First-principles data

crystal	space group	case	method	calculated band gap [eV]	measured
CsCaHfNbO6	F-43m	-	DFT-HSE06	3.8	-
BN	P-6m2	-1.6% (0001) biaxial strain	r2SCAN+rVV10	5.0	unstrained BN (P-6m2): optical gap = 6.04 eV (deep-UV cryogenic micro-photoluminescence of the exciton)